Computed values

Pb3Zn4S7 [Cm] was studied in DFT-HSE06, where its volume per atom equals 25 Å³ per atom.
AgZnGa2 [Cmcm] was studied in PET-MAD-S 1.6 (machine-learned potential), where its volume per atom equals 18 Å³ per atom.
Within PET-OMat-S+D3(BJ) (machine-learned potential), SnCl2F [I4/mmm] (pressure: 2 GPa) is found to have a volume per atom of 28 Å³ per atom.
Within DFT-r2SCAN, Ta2TiSi2C5 [P3m1] (pressure: 20 GPa) is found to have a volume per atom of 11 Å³ per atom.
Within vdW-DF-cx, KSnTe2 [I4/mcm] is found to have a volume per atom of 34 Å³ per atom.
Within rMS-RPBEl, cubic BaNbO3 ((110)-plane biaxial strain: +1%) is found to have a volume per atom of 14 Å³ per atom. Experiment gives unstrained BaNbO3 (Pm-3m) a volume of 13.18 Å³/atom (diffraction).
CaBi2O6 [P-31m] was studied in DFT-PBEsol, where its volume per atom equals 15 Å³ per atom.
Within DFT-PBEsol, Fe3AlSn2 [P6/mmm] is found to have a volume per atom of 16 Å³ per atom.
BaPtGe [P2_13] was studied in DFT-PBEsol, where its volume per atom equals 25 Å³ per atom. As measured, BaPtGe (P213) has a volume of 25.59 Å³/atom (diffraction).
neptunium monosulfide [Fm-3m] ((001)-plane biaxial strain: +1.6%) was studied in HSE12s (remark: doubtful: the cells may be in different spin or electronic states, so their differences needn't come from the stated change), where its volume per atom equals 22 Å³ per atom.
Mg2Hg3S2Te3 [Imm2] (pressure: 6 GPa) was studied in GAM, where its volume per atom equals 24 Å³ per atom.
Within PET-OMat-S (machine-learned potential), LaYLiAl [P4mm] is found to have a volume per atom of 27 Å³ per atom.
Within DFT-PBEsol, MnFe15 [Pm-3m] is found to have a volume per atom of 11 Å³ per atom.
A15 Cr3Rh was studied in HISS, where its volume per atom equals 12 Å³ per atom.
Mn2Fe2Co3 [Cm] was studied in MEAM (force field), where its volume per atom equals 12 Å³ per atom.
Within DFT-r2SCAN, HfSb [Cmcm] is found to have a volume per atom of 23 Å³ per atom.
Within r2SCAN+D3(BJ)-ATM, C3H7NO2 [P-1] (pressure: 1 GPa) is found to have a volume per atom of 8 Å³ per atom. Experiment gives C3H7NO2 (P-1) at ambient pressure a volume of 9.91 Å³/atom (diffraction).
Ca2AsI [P3m1] was studied in DFT-r2SCAN, where its volume per atom equals 35 Å³ per atom. Experiment gives Ca2AsI (R-3m) a volume of 31.10 Å³/atom (diffraction).
Sr2Pd3AuBi4 [P-4m2] was studied in PET-MAD-S 1.6 (machine-learned potential), where its volume per atom equals 26 Å³ per atom.
Within DFT-PBEsol, Cd6S5Te [R3] is found to have a volume per atom of 26 Å³ per atom.
Within HSE03, Co2Pt2Ni3 [C2/m] (+0.8% strain applied along the [010] axis) is found to have a volume per atom of 13 Å³ per atom.
Within r2SCAN+D3(BJ), C18H12P4 [P-1] is found to have a volume per atom of 13 Å³ per atom.
Within DFT-PBEsol, Ag6SbPSe6 [R3] is found to have a volume per atom of 23 Å³ per atom.
Within DFT-PBEsol, CsCoCl3 [P63/mmc] is found to have a volume per atom of 25 Å³ per atom. In experiments on it, the volume is 27.09 Å³/atom (diffraction).
CClN [I4mm] was studied in DFT (LDA), where its volume per atom equals 20 Å³ per atom. In experiments on CClN (Pmmn), the volume is 21.63 Å³/atom (diffraction).
WAs [I41md] was studied in r2SCAN+SOC, where its volume per atom equals 16 Å³ per atom.
Within SevenNet-l3i5 (machine-learned potential), Ir3RuCu2 [P4mm] is found to have a volume per atom of 14 Å³ per atom.
Mg2ZnAs2 [Ibam] (+3% strain applied along the [001] axis) was studied in DFT-r2SCAN, where its volume per atom equals 20 Å³ per atom.
Na2ScCoO4 [P2/m] was studied in DFT-HSE06, where its volume per atom equals 10 Å³ per atom.
Within DFT-r2SCAN, LuPdAl [Pnma] (-3% uniaxial strain along [001]) is found to have a volume per atom of 19 Å³ per atom.
HfTiTl4Al6 [Fmm2] was studied in DFT-PBEsol, where its volume per atom equals 20 Å³ per atom.
Y6ScAlN8 [P2/m] was studied in MACE-MPA-0 (machine-learned potential), where its volume per atom equals 14 Å³ per atom.